Computed values

rMS-RPBEl predicts that Au2Nb (space group No. 191) has a density of electronic states g(E) within roughly 0.2 eV on either side of the Fermi level of 0.316 states/eV per atom and a mean magnitude of the group velocity on the Fermi surface of 6.266 10⁵ m/s.

DFT (r2SCAN) gives alpha′-digallium trisulfide (space group No. 9) (P = 8 GPa) (remark: doubtful: two programs disagree under PBEsol) a calculated minimum direct band gap of 2.688 eV. Experimentally, Ga2S3 (monoclinic, Cc) at ambient pressure has a band gap of 3.05 eV (single crystal, 300 K, thermoreflectance).

hybrid DFT (HSE06) predicts that copper aluminum selenide (space group No. 156) has a calculated VBM–CBM gap of 0.2 eV. In the lab, CuAlSe2 (chalcopyrite, I-42d) shows a band gap of 2.71 eV.

DD-RSH-CAM gives indium orthoniobate (space group No. 216) a calculated minimum direct band gap of 8.882 eV.

DFT-PBEsol predicts that Ta2ZrVN4 (space group P4mm) (remark: not the ground state; doubtful) has a V/N of 10 Å3/atom.

hybrid DFT (HSE06) gives Fe2MnSi (space group No. 225) (under +2.4% shear between [110] and [001]) (remark: doubtful: the cells may be in different spin or electronic states, so their differences needn't come from the stated change) a lowest optical-branch frequency at the BZ center (negative for an imaginary mode) of 171.2 1/cm.

DFT (LDA) predicts that ZnBa (space group No. 166) (remark: doubtful: it includes the strain energy of another functional's geometry) has an energy relative to the CsCl-type phase of -33.72 meV per atom.

PBEsol+DMFT gives MnAgO2 (space group No. 12) (remark: not the ground state) a largest lasting magnetic moment of any d shell in the paramagnetic regime of 3.897 Bohr magnetons and a largest unscreened (instantaneous) d-shell local moment of 3.974 Bohr magnetons.